Sb4Se3Te3 (space group Cm) | GLLB-SC | calculated smallest valence-to-conduction band gap at the same k-point: 0.322 eV
PbSi$_5$C$_6$ (space group No. 21) | RS-DDH | calculated smallest valence-to-conduction band gap at the same k-point: 2.440 eV
TiSi$_4$C$_5$ (space group No. 156) | HSE06 | calculated smallest valence-to-conduction band gap at the same k-point: 2.332 eV
Al2O3 (space group R-3) | r2SCANh | calculated smallest valence-to-conduction band gap at the same k-point: 7.843 eV [experiment: Al2O3 (R-3c): band gap = 8.8 eV]
aluminum bismuth oxide (AlBiO$_3$) (space group No. 12), +1% biaxial strain in the (001) plane | DD-r2SCANH | calculated smallest valence-to-conduction band gap at the same k-point: 5.121 eV
NaK$_2$OCl (space group No. 127) | DSH | calculated smallest valence-to-conduction band gap at the same k-point: 4.936 eV
AlB$_3$N$_4$ (space group No. 115), +3% uniaxial strain along [110] | HSE06 | calculated smallest valence-to-conduction band gap at the same k-point: 4.698 eV
gallium telluride (Ga$_2$Te$_5$) (space group No. 87), +1.5% uniaxial strain along [100] | HSE12 | calculated smallest valence-to-conduction band gap at the same k-point: 1.961 eV | energy difference ΔE with respect to the unstrained lattice: 0.836 meV per atom | uniaxial stress (tension positive): 0.528 GPa [experiment: Ga2Te5 (I4/m): smallest direct gap = 1.36 eV (film, optical absorption corrected for scattering)]
ScSbF$_6$ (space group No. 12), on the lattice of InSbF6 | LDA | calculated smallest valence-to-conduction band gap at the same k-point: 4.196 eV
NaICl$_2$ (space group No. 15), -1% biaxial strain in the (001) plane | r2SCAN+D3(BJ) | calculated smallest valence-to-conduction band gap at the same k-point: 2.071 eV
calcium indium oxide (CaIn$_2$O$_4$) (space group No. 63), +1% biaxial strain in the (100) plane | HSE06 | calculated smallest valence-to-conduction band gap at the same k-point: 3.276 eV | energy difference ΔE with respect to the unstrained lattice: 2.581 meV per atom | mean biaxial stress (tension positive): 3.241 GPa [experiment: unstrained CaIn2O4 (orthorhombic, Pnma): band gap = 3.88 eV (powder, diffuse reflectance)]
barium silver chloride (BaAg$_2$Cl$_8$) (space group No. 97) | N12-SX | calculated smallest valence-to-conduction band gap at the same k-point: 1.946 eV
LuAgOS (space group No. 67) | r2SCAN | calculated smallest valence-to-conduction band gap at the same k-point: 1.738 eV
barium tin sulfide (Ba$_3$SnS$_4$) (space group No. 25), at 4 GPa | HSE12s+SOC | calculated smallest valence-to-conduction band gap at the same k-point: 1.535 eV
BaCaAsBr (space group No. 166), on the lattice of BaCaSbBr | DSH | calculated smallest valence-to-conduction band gap at the same k-point: 3.116 eV
In$_3$GaP$_3$Sb (space group No. 25) | HSE06 | calculated smallest valence-to-conduction band gap at the same k-point: 0.553 eV | G$_{VRH}$: 34.76 GPa | Hill-averaged Young's modulus: 88.24 GPa | Hill-averaged Poisson ratio: 0.269 | H$_V$ (empirical estimate): 5.249 GPa | isotropic aggregate V$_P$: 4.705 km s⁻¹
B5N4As (space group I-4) | HSE06 | calculated smallest valence-to-conduction band gap at the same k-point: 4.631 eV
Ca$_4$N$_2$ClI (space group No. 187), at 4 GPa | LDA | calculated smallest valence-to-conduction band gap at the same k-point: 2.324 eV
cesium sodium bromide (CsNaBr$_2$) (space group No. 166), at 3 GPa | HSE06 | calculated smallest valence-to-conduction band gap at the same k-point: 5.391 eV
TiSi$_2$C$_3$ (space group No. 156), -1% uniaxial strain along [0001] | GW (G0W0 from r2SCAN) | calculated smallest valence-to-conduction band gap at the same k-point: 2.069 eV
GaB$_2$P$_2$Sb (space group No. 156) | HSE06 | calculated smallest valence-to-conduction band gap at the same k-point: 1.173 eV
ZnCdSi$_2$As$_4$ (space group No. 82) | HSE06 | calculated smallest valence-to-conduction band gap at the same k-point: 1.711 eV
Mo3S4SeTe (space group Cm), at 2 GPa | revTPSS | calculated smallest valence-to-conduction band gap at the same k-point: 1.335 eV
Ag$_2$CdSnSTe$_3$ (space group No. 8), -1% uniaxial strain along [010] | GW (G0W0 from r2SCAN) | calculated smallest valence-to-conduction band gap at the same k-point: 0.530 eV